DFT results

SevenNet-l3i5 (machine-learned potential) gives cubic Ti-Ir compound TiIr7 (Fm-3m, no. 225) a compression modulus of 345 GPa. PET-MAD-S 1.6 (machine-learned potential) gives tetragonal copper gold indium sulfide (CuAuIn2S4) (I-4, no. 82) (remark: without LO-TO splitting) a top zone-centre optical mode of 314 cm^-1. N12 predicts that SrZnInAl2 (Imm2) (on the lattice of SrZnInGa2) has a calculated energy gap of 0.00 eV. r²SCAN+rVV10 gives tetragonal nickel chromium sulfide (Ni2CrS4) (I-42m, no. 121) a density of states within about 0.4 eV of the Fermi energy of 0.762 states/eV per atom and a max. Γ phonon freq. (computed cell) of 496.9 cm^-1. optB88-vdW+U gives rhombohedral strontium titanate (R-3, no. 148) (under biaxial strain of +1.5% in the (10-10) plane) a calculated minimum direct band gap of 4.005 eV. In the lab, unstrained SrTiO3 (cubic perovskite, Pm-3m) shows a smallest direct gap of 3.75 eV (Γ-Γ). PET-OMAD-S (machine-learned potential) predicts that tetragonal Nb-Au compound Nb3Au (P4/mmm, no. 123) has a cell volume per atom of 17.4 Å^3/atom. Experimentally, Nb3Au (Pm-3n) has a volume of 17.56 Å³/atom (diffraction). DFT-HSE06 predicts that cubic Mn-Co compound MnCo (Pm-3m, no. 221) (under biaxial strain of +3.6% in the (110) plane) has a net magnetization of 2.86 μ_B/atom. DFT-PBEsol gives orthorhombic zirconium nitride (Zr2N) (Pnnm, no. 58) a calculated density of 6.914 g/cm^3, an average nearest-neighbor distance ⟨dNN⟩ of 2.250 Å, a cell length a of 5.353 Å, a b of 5.385 Å, a c of 3.274 Å and a shortest distance between zirconium and a neighbouring atom of 2.250 Å. SevenNet-0 (machine-learned potential) predicts that cubic Cu3SbTe4 (P-43m, no. 215) has a ΔHf of -0.11 eV per atom. r²SCAN+D4 predicts that rhombohedral lithium magnesium zinc nitride (Li2MgZnN2) (R3m, no. 160) (shear strain of +3% between the [11-20] and [1-100] directions) (remark: without LO-TO splitting) has a top zone-centre optical mode of 574 cm^-1. r²SCAN+rVV10 gives α-tellurium dioxide (P41212, no. 92) (uniaxially strained by +2.4% along [100]) a cell volume per atom of 14.5 Å^3/atom. Experiment gives unstrained TeO2 (P41212) a volume of 14.70 Å³/atom (diffraction). DFT-HSE06 gives monoclinic V-W compound VW2 (C2/m, no. 12) a cell volume per atom of 14.9 Å^3/atom. DFT (LDA) predicts that rhombohedral cesium sodium antimonide (CsNa2Sb) (R-3m, no. 166) (remark: doubtful: it relaxed to a cell whose proportions differ from the given one's by over 8%) has a ΔHf of -0.50 eV per atom. DFT-PBEsol predicts that cubic barium zirconium selenide (Ba6ZrSe8) (Fm-3m, no. 225) has an elastic stiffness constant C44 of 15.80 GPa, a Poisson's ratio from the Hill-averaged bulk and shear moduli of 0.262, an aggregate compressional wave velocity VP of 3.719 km/s, a transverse wave speed cT in a polycrystalline solid of 2.112 km/s and a Debye characteristic temperature from elastic data of 212.9 K. MACE-MPA-0 (machine-learned potential) predicts that rhombohedral In4SiGe3O14 (R-3m, no. 166) has a cell volume per atom of 10.7 Å^3/atom. DFT-r2SCAN gives tetragonal Ga4SnSb2S (I-42m, no. 121) a ΔHf of -0.25 eV per atom. DFT-r2SCAN gives L12-ordered Fe3Pt a density of states within about 0.2 eV of the Fermi energy of 0.943 states/eV per atom, an average Fermi velocity of 3.087 10⁵ m/s, a spin polarization P close to the Fermi level of -79.45 % and a largest on-site spin moment of 3.089 Bohr magnetons. As measured, Fe3Pt (Pm-3m) has an ordered moment of 2.7 μB (for Fe). DFT-r2SCAN predicts that GaAl2NP2 (Imm2) (at 3 GPa) has a cell volume per atom of 16.3 Å^3/atom. rVV10 predicts that orthorhombic boron nitride (Fmm2, no. 42) has a calculated energy gap of 3.40 eV. In experiments on BN (phase not stated), the band gap is 5.9 eV (298 K). DFT-HSE06 predicts that CuAlBr4 (I-4) has a calculated energy gap of 4.19 eV. In the lab, CuAlBr4 (P-42c) shows an optical gap of 4.39 eV (powder, diffuse reflectance onset). DFT-PBEsol predicts that SrCa2Al2As4 (C2/m) (remark: without LO-TO splitting) has a top zone-centre optical mode of 370 cm^-1. DFT-HSE06 predicts that tetragonal Al3P2As (P-4m2, no. 115) has a calculated energy gap of 2.13 eV. DFT (LDA) gives TaAuAl (P63/mmc) a cell volume per atom of 16.0 Å^3/atom. DFT-r2SCAN predicts that orthorhombic Sc3PS2 (Immm, no. 71) has a cell volume per atom of 18.1 Å^3/atom. DFT-r2SCAN predicts that tetragonal ordered CaSe0.8Te0.2 (I4/m, no. 87) has a static relative permittivity of 11.7. DFT-PBEsol predicts that orthorhombic gold silicide (Au2Si) (Cmc21, no. 36) has a cell volume per atom of 17.9 Å^3/atom. PET-OMat-S (machine-learned potential) predicts that monoclinic magnesium metavanadate (C2/m, no. 12) has a cell volume per atom of 13.8 Å^3/atom. In the lab, it shows a volume of 11.28 Å³/atom (diffraction). DFT-r2SCAN gives L12 TiPt3 (Pm-3m, no. 221) ([111] axis strained by +2%, remaining dimensions unchanged) a calculated energy gap of 0.00 eV. DFT-r2SCAN gives rhombohedral Pb2Mg2S3Se (R-3m, no. 166) (remark: without LO-TO splitting) a top zone-centre optical mode of 328 cm^-1. DFT-PBEsol gives cubic V-Mo compound VMo3 (Fm-3m, no. 225) a lowest zone-centre optic mode frequency (negative when imaginary) of 224.5 cm^-1 and a 300 K electron mean free path of 15.59 nm. DFT-r2SCAN predicts that orthorhombic distrontium cuprate (Immm, no. 71) (under biaxial strain of +2% in the (010) plane) has a density of states within about 0.2 eV of the Fermi energy of 0.121 states/eV per atom, an elastic strain energy of 7.006 meV atom⁻¹ and a mean in-plane normal stress in the tension-positive convention of 3.741 GPa. B3LYP gives hexagonal cesium potassium palladium germanide (CsKPdGe2) (P-6m2, no. 187) (under biaxial strain of -1% in the (10-10) plane) a cell volume per atom of 45.1 Å^3/atom.